Nb₃Se₄ (P6₃/m)
functional: LDA
volume: 20.7 Å³ per atom
observed: volume 21.48 Å³/atom (diffraction)

ZrMgN₂ (I4₁/amd)
functional: r2SCAN+rVV10
volume: 11.4 Å³ per atom

Zr2CuGeSi3 (Cmcm)
functional: r2SCAN
volume: 16.3 Å³ per atom

Cu₂TeSe₃ (Cc)
functional: HSE06
volume: 23.7 Å³ per atom

TlNaO₂ (R3̄m)
functional: r2SCAN
volume: 13.4 Å³ per atom

V₆O₁₃ (C2/m)
functional: r2SCAN
volume: 11.4 Å³ per atom
observed: volume 11.49 Å³/atom (diffraction)

SrMnS2 (Pnma)
functional: r2SCAN+rVV10
volume: 22.9 Å³ per atom

BaAu3Si (P4/nmm)
functional: r2SCAN
volume: 22.8 Å³ per atom